First-principles data

formula  space group  case  method  remark  result  measured
perovskite RuYO3(0 0 1) slab  -  10.2 Å slab  r²SCAN  doubtful: a missing or small moment may come from starting with too little spin, or none  largest spin moment on one atom 0.773 μB  -
MnCo5Ge3  P63/mcm  Zn substituting for Co (11-fold site), 1 in 20  r²SCAN  not the ground state  largest spin moment on one atom 3.486 μB  -
Na2OsRuF12  C2  -  r²SCAN  -  largest spin moment on one atom 2.281 μB  -
Ti2FeKO6  C2/c  -  r²SCAN  not the ground state  largest spin moment on one atom 3.800 μB  -
nickel tungstate  P2_1/c  -  PBEsol  -  largest spin moment on one atom 1.468 μB; shear modulus (Hill average) 89.31 GPa; Young's modulus (Hill average) 232.7 GPa; Poisson's ratio (Hill average) 0.303; longitudinal speed of sound in a polycrystal 6.280 km/s; transverse speed of sound in a polycrystal 3.340 km/s  NiWO4 (P2/c): ordered moment = 2.25 μB (for Ni, by neutron diffraction, on a single crystal)
PdGd2BaO5(1 0 1) slab  P4/mbm  6.5 Å slab  HSE06  -  largest spin moment on one atom 6.935 μB  -
VHfBr6  P-31m  -  PBEsol+SOC  -  largest spin moment on one atom 2.464 μB; largest orbital moment on one atom, in size 0.014 μB  -
MnPbAg2Cl6(11-20) slab  R-3  13.3 Å slab  PBEsol  doubtful: the result may have an error that comes from the set-up or the analysis  largest spin moment on one atom 4.384 μB  -
MnNiSe3  R-3  (0001) surface, 10.5 Å film  rMS-RPBEl  doubtful  largest spin moment on one atom 2.999 μB  -
NiPd5(1 1 0) slab  P4/mmm  3.8 Å slab  r²SCAN  -  largest spin moment on one atom 1.291 μB  -
CrTaN(10-10) slab  P31m  13.1 Å slab  HISS  -  largest spin moment on one atom 2.915 μB  -
AgCoF4  Cmmm  (010) surface, 10.9 Å film  PBEsol  not the ground state  largest spin moment on one atom 2.914 μB  -
TiMnCoGe  F-43m  Ga substituting for Ge, 1 in 8  r²SCAN  doubtful  largest spin moment on one atom 0.061 μB  -
Co3Fe5(1 0 0) slab  I4/mmm  4.0 Å slab  HISS  -  largest spin moment on one atom 3.267 μB  -
NiZnMg2O4  Cmmm  -  OFR2  not the ground state  largest spin moment on one atom 1.555 μB; energy of mixing from Mg3NiO4 and Zn3NiO4 in the Cmmm structure -7.319 meV/atom  -
MnV2WO8  Cmmm  -  HSE06  -  largest spin moment on one atom 4.356 μB  -